Simulation summary

PET-OMat-S (machine-learned potential) gives cubic TaSb (P213, cubic) (in the ScSb lattice) a modulus of rigidity (Hill average) of 9.24 GPa, a Young's modulus (Voigt–Reuss–Hill average) of 26.40 GPa, an elastic modulus C11 of 69.53 GPa, an elastic modulus C12 of 58.10 GPa, an elastic modulus C44 of 12.74 GPa and an isotropic Poisson ratio (VRH) of 0.429.
SevenNet-0 (machine-learned potential) gives trigonal Na2LiTiCl6 (P-3m1, trigonal) an average volume per atom of 26.7 Å^3/atom.
TASK predicts that trigonal ordered In0.75Al0.25P0.75As0.25 (P3m1, trigonal) (under biaxial strain of -2.25% in the (0001) plane, other dimensions fixed) has an effective mass of electrons of 0.35 m₀.
Experimentally, LaAlO3 (R-3c) has a bulk modulus of 195.8 GPa (average of Carpenter et al.'s measured elastic constants). HSE06 hybrid DFT gives rhombohedral LaAlO3 (R-3c) a bulk elastic modulus of 201 GPa.
PET-MAD-S 1.6 (machine-learned potential) predicts that hexagonal CaRh3Ge2 (P6/mmm, hexagonal) (uniaxially strained by -3% along [0001]) has an average volume per atom of 17.0 Å^3/atom.
SevenNet-l3i5 (machine-learned potential) gives Hf4VC2N3 (I4mm) an average volume per atom of 11.7 Å^3/atom.
r2SCAN+D3(BJ) gives TeSe2 (P21) an average volume per atom of 31.2 Å^3/atom.
PET-OMat-S (machine-learned potential) gives monoclinic Co5Pt2 (C2/m, monoclinic) a minimum optical phonon frequency ω_min at the Γ point (imaginary modes negative) of 93.65 cm-1.
PBEsol+D3(BJ) predicts that trigonal Sn3SSe3Te2 (P3m1, trigonal) (ordered, space group P3m1, 12% unlike pairs) (remark: doubtful: it includes the strain energy of another functional's geometry) has an energy difference ΔE with respect to the P3m1 arrangement having 25% dissimilar-atom pairs of -1.189 meV per atom.
TPSS predicts that Hf4WN4 (I4/m) (+3.6% biaxial strain in the (100) plane) has an electronic DOS in a window of about ±0.2 eV centered on the Fermi energy of 0.208 states/eV per atom.
PET-OMat-S (machine-learned potential) predicts that Sr3Ag2Zn2P4 (P-3m1) (-1.2% biaxial strain in the (10-10) plane) has an energy relative to the unstrained structure of 2.305 meV per atom and an average of the two in-plane principal stresses (tension taken as positive) of -1.387 GPa.
MACE-MPA-0 (machine-learned potential) predicts that La2CuN3 (Immm) (+2.4% biaxial strain in the (100) plane, other dimensions held) has an energy relative to the unstrained structure of 17.61 meV per atom and an average of the two in-plane principal stresses (tension taken as positive) of 7.406 GPa.
DFT (PBEsol) predicts that trigonal PbGeSO6 (P312, trigonal) has a formation enthalpy of -1.32 eV per atom.
r2SCAN meta-GGA gives monoclinic BaV3O8 (P21/m, monoclinic) a magnetic moment of 0.08 Bohr magnetons per atom.
In experiments on WAlO4 (C2/m), the volume is 9.78 Å³/atom (diffraction). r2SCAN meta-GGA gives orthorhombic WAlO4 (Cmmm, orthorhombic) an average volume per atom of 9.9 Å^3/atom.
HSE12 predicts that orthorhombic Pt7Ni5 (Pmm2, orthorhombic) (under biaxial strain of +2% in the (010) plane, other dimensions fixed) has a calculated band gap of 0.00 eV.
PET-OMat-S (machine-learned potential) predicts that tetragonal PtAl4Ge (P4/mmm, tetragonal) (remark: without LO-TO splitting) has a highest optical phonon frequency at Γ of 299 cm-1.
DFT (PBEsol) gives monoclinic ordered Cs1.5K0.5AgP (Pm, monoclinic) a formation enthalpy of -0.32 eV per atom.
LAK predicts that tetragonal MgPt5Sn (P4/mmm, tetragonal) has a formation enthalpy of -0.52 eV per atom.
rev-vdW-DF2 predicts that tetragonal CdB2O4 (I4/m, tetragonal) (uniaxially strained by -2.4% along [001]) has an effective mass of electrons of 0.62 m₀.
rev-vdW-DF2 predicts that monoclinic As4Te5 (P21/m, monoclinic) has an average volume per atom of 32.0 Å^3/atom.
r2SCAN meta-GGA gives Si5Ge6C (P3m1) (-1.5% uniaxial strain along [0001]) an average volume per atom of 19.7 Å^3/atom.
MACE-MPA-0+D3(BJ) (machine-learned potential) gives Ba4ZrSn2RuO12 (R-3m) a minimum optical phonon frequency ω_min at the Γ point (imaginary modes negative) of -83.55 cm-1.
Experiment gives unstrained Lu2Si2O7 (C2/m) an optical gap of 7.15 eV (10 K, exciton peak in synchrotron VUV luminescence excitation). HSE06 hybrid DFT predicts that Lu2Si2O7 (C2/m) (+3.38% shear strain between [001] and [010]) has a calculated band gap of 6.49 eV.
DFT (PBEsol) predicts that alpha-V2O5 (sheared by +1.5% between the [010] and [001] axes) has an energy relative to the unstrained structure of 0.288 meV per atom and a τ_shear of 0.483 GPa.
r2SCAN meta-GGA predicts that orthorhombic VMoPtNi (Pmmm, orthorhombic) has a calculated band gap of 0.00 eV.
PET-OMat-S (machine-learned potential) gives tetragonal W2Cu5Pt7Ni2 (I-42m, tetragonal) an average volume per atom of 14.0 Å^3/atom.
HSE06 hybrid DFT gives rhombohedral NbSnPtTe6 (R3, rhombohedral) (under biaxial strain of +1% in the (0001) plane) a calculated band gap of 0.00 eV.
DFT (PBEsol) gives tetragonal EuCo4P3 (P4/mmm, tetragonal) (under biaxial strain of +2% in the (001) plane, other dimensions fixed) an electronic DOS in a window of about ±0.2 eV centered on the Fermi energy of 0.685 states/eV per atom, a spin polarization near the Fermi level of 25.54 %, a largest on-site spin moment of 6.684 μ_B, an energy relative to the unstrained structure of 13.16 meV per atom and an average of the two in-plane principal stresses (tension taken as positive) of 7.494 GPa.
WC predicts that HfGeO4 (Cmmm) (-1.2% biaxial strain in the (100) plane) has an energy relative to the unstrained structure of 5.184 meV per atom and an average of the two in-plane principal stresses (tension taken as positive) of -6.401 GPa.
r2SCAN meta-GGA gives trigonal B3NP2 (P3m1, trigonal) a density of 3.064 g cm⁻³, a mean nearest-neighbor separation of 1.773 Å, an a of 3.027 Å and a lattice parameter c of 7.404 Å.
r2SCAN+D3(BJ) gives monoclinic ordered Mo0.25W0.75S0.25Se1.75 (Cm, monoclinic) a formation enthalpy of -0.69 eV per atom.